Computed values

* yttrium indium selenide YIn2Se4 (R-3m): r2SCAN+rVV10 net magnetic moment 0.00 μB/atom
* Ta3GaSi (Cmmm): DFT (r2SCAN) net magnetic moment 0.00 μB/atom
* calcium aluminum germanide CaAlGe2 (P-3m1): DFT (r2SCAN) shear modulus 41 GPa, Young's modulus 100 GPa
* CuGa2AsTe2 (I-4m2): r2SCAN+rVV10, harmonic lowest phonon among the waves that double the cell (negative if imaginary) by r2SCAN 40 cm⁻¹, highest phonon at Γ without the LO shift by r2SCAN 252 cm⁻¹, lowest optical phonon at Γ (negative if imaginary) by r2SCAN 54 cm⁻¹, mean phonon frequency by r2SCAN 150 cm⁻¹, zero-point energy by r2SCAN 27.8 meV per atom, ratio of the lowest phonon gap's upper edge to its lower (1 if there is no gap) by r2SCAN 1
* perovskite KMgH3: r2SCAN+rVV10 net magnetic moment 0.00 μB/atom
* In4Sb2S9 (P-3c1): hybrid DFT (HSE06) formation energy -0.45 eV/atom
* iron vanadium oxide FeV2O6 (C2/c): r2SCAN+U net magnetic moment 0.00 μB/atom
* zinc zirconium nitride ZnZr8N4 (I4/m), (310) surface plane: DFT (r2SCAN) surface energy 1.75 J/m2
* intermetallic Tc4Al3 (I4/mmm): DFT (r2SCAN) net magnetic moment 0.00 μB/atom
* rock-salt GaN (Fm-3m): DFT (r2SCAN) volume 9.4 Å³/atom; vs expt.: GaN (P63mc): volume = 11.52 Å³/atom (diffraction)
* scandium nickel silicide ScNi2Si2 (I4/mmm): phonons alone in r2SCAN, at 300 K mean free path of electrons at 300 K in r2SCAN 6.6 nm
* BaLaMgRuO6 (I-4): hybrid DFT (HSE06) theoretical least direct gap 2.60 eV, theoretical band gap with spin-orbit coupling 2.46 eV